B2 SrCd; GGA-PBEsol; volume per atom: 31.4 A^3/atom; vs experiment: volume = 32.07 Å³/atom (diffraction)
AlCu [P3m1]; MACE-MPA-0 (machine-learned potential); volume per atom: 13.8 A^3/atom; vs experiment: AlCu (C2/m): volume = 14.03 Å³/atom (diffraction)
D022 vanadium trialuminide [I4/mmm, #139]; WC; volume per atom: 14.5 A^3/atom
Al1 B1 P2 [P-4m2, #115]; GGA-PBE; volume per atom: 16.0 A^3/atom
HfTiNbN3 [I4mm]; MACE-MPA-0 (machine-learned potential); volume per atom: 10.9 A^3/atom
hieratite (KSF); GGA-PBE; volume per atom: 15.3 A^3/atom; vs experiment: volume = 14.95 Å³/atom (298 K, diffraction)
CsCl-type ruthenium monoaluminide, -2.25% biaxial strain in the (111) plane; GGA-PBE; volume per atom: 13.2 A^3/atom; vs experiment: unstrained RuAl (Pm-3m): volume = 13.39 Å³/atom (diffraction)
B2 W0.5Mo0.5; GGA-PBEsol; volume per atom: 15.5 A^3/atom